Simulation summary

[GGA-PBEsol] NiFePdCo (space group P31m) (remark: doubtful: it includes the strain energy of another functional's geometry): ΔE_mix vs. P-6m2 NiFe2Co and P-6m2 NiPd2Co = -29.14 meV per atom
[r2SCAN+D3(BJ)] WMoS2Se2 (space group Cm), 2D slab, 2L: average distance from each atom to its closest neighbor = 2.442 Å, separation of the outermost nuclei along the surface normal = 9.793 Å, avg. interlayer spacing = 6.406 Å
[HSE] TiGaCl6 (space group R3), sheet, 2 layers: net magnetic moment μ = 0.12 μB per atom
[vdW-DF-cx] cuprite (Cu2O), (111) facet, film thickness 12.5 Å: E_vac − E_CBM = 4.50 eV; vs measured: Cu2O (cuprite, Pn-3m): electron affinity = 3.3 eV (approximate)
[GGA-PBEsol] MnFePdNi5 (space group Amm2): net magnetic moment μ = 1.22 μB per atom
[GGA-PBEsol] TiHfCN (space group R3m), (11-20) surface, 4.7 Å film: average distance from each atom to its closest neighbor = 2.098 Å, geometric slab thickness excluding atomic radii = 3.220 Å, shortest nearest-neighbor distance = 2.072 Å
[GGA-PBEsol] BaSrTi2O6 (space group R3m), F substituting for O (5-fold site), 1 in 18: substitution energy = -0.63 eV
[GGA-PBE] NiAuSn2 (space group P-3m1), (11-20) surface, 6.3 Å film: surface energy γ = 0.83 J/m^2
[GGA-PBEsol] IrCo (space group C2/m): shortest nearest-neighbor distance = 2.520 Å
[GGA-PBEsol] Y3Sc2InP6 (space group P3m1), neutral P antisite on the Y site (PY) (site 3 of 3), pure-element reservoirs, 48-atom supercell: ΔEf = 4.47 eV
[rev-vdW-DF2] CdI2-type HfS2: mean atomic volume = 22.2 Å3/atom
[LDA] β-Co: DOS near EF (about ±0.2 eV) = 1.178 states/eV per atom, ⟨vF⟩ = 3.754 10⁵ m/s, DOS spin polarization near EF = -68.88 %, largest on-site spin moment = 1.591 Bohr magnetons; vs measured: Co (cubic close-packed (fcc), nanocrystalline, Fm-3m): ordered moment = 1.8 μB (film, 21.6 nm, for Co, 300 K, SQUID magnetometry)
[PET-OMat-S+D3(BJ) (machine-learned potential)] W3MoSSe7 (space group P3m1), neutral Se vacancy (site 5 of 7), 36-atom cell, from the pure elements: ΔEf = 3.23 eV
[PET-OMat-S (machine-learned potential)] WN (space group P63mc), (10-10) surface, 10.0 Å film (remark: doubtful: the cells may differ in a second way, such as a distortion that only some of them made, so their differences needn't come from the stated change): surface energy γ = 0.88 J/m^2
[GGA-PBEsol] CuPt-ordered Ga2PAs (space group R3m), neutral Ga vacancy (VGa) (next to 1 As and 3 P), supercell of 28 atoms (remark: doubtful): total spin magnetic moment of the cell = 0.000 Bohr magnetons, largest on-site spin moment = 0.000 Bohr magnetons
[GGA-PBEsol] YCI, neutral I vacancy (VI) in a sheet, supercell of 24 atoms (remark: doubtful): work function = 4.02 eV
[GGA-PBEsol] AlGa4P4Sb (space group Cm) (remark: doubtful: it includes the strain energy of another functional's geometry): ΔE_mix vs. Imm2 Ga5P4Sb and Imm2 Al5P4Sb = -6.923 meV per atom
[GFN1-xTB (tight binding)] Si (space group P-3m1), neutral Cu interstitial defect (Cu_{i}), supercell of 36 atoms: theoretical gap between the highest occupied and lowest unoccupied levels = 0.000 eV
[MACE-MPA-0 (machine-learned potential)] α-cristobalite GaPO4: mean atomic volume = 15.5 Å3/atom; vs measured: volume = 13.89 Å³/atom (diffraction)
[HSE] Cd2Ca2AsPCl2 (space group Pmm2): theoretical band gap Eg = 0.82 eV
[GGA-PBEsol] Na2Si2Se5 (space group Cmcm): cell length a = 13.29 Å, unit-cell parameter b = 13.15 Å, lattice parameter c = 10.86 Å
[r2SCAN+rVV10] α-HfNBr, 2D slab, 3L: cleaving energy = 0.24 J/m^2
[GGA-PBE] S-phase MgCuAl2, (001) facet, film thickness 14.2 Å: DOS near EF (about ±0.2 eV) = 0.382 states/eV per atom
[rev-vdW-DF2] Ca3Ag3P2As (space group P3), neutral Ag interstitial, 27-atom cell, from the pure elements: ΔEf = 3.56 eV